NaCa4(BO3)3 (Ama2): calculated and measured properties

Density
- measured: 3.056 g/cm³ (polycrystal, X-ray density, powder X-ray diffraction)
- calculated, DFT (r2SCAN): 3.09 g/cm³

Volume
- measured: 11.50 Å³/atom (295 K, diffraction)
- calculated, DFT (r2SCAN): 11.36 Å³/atom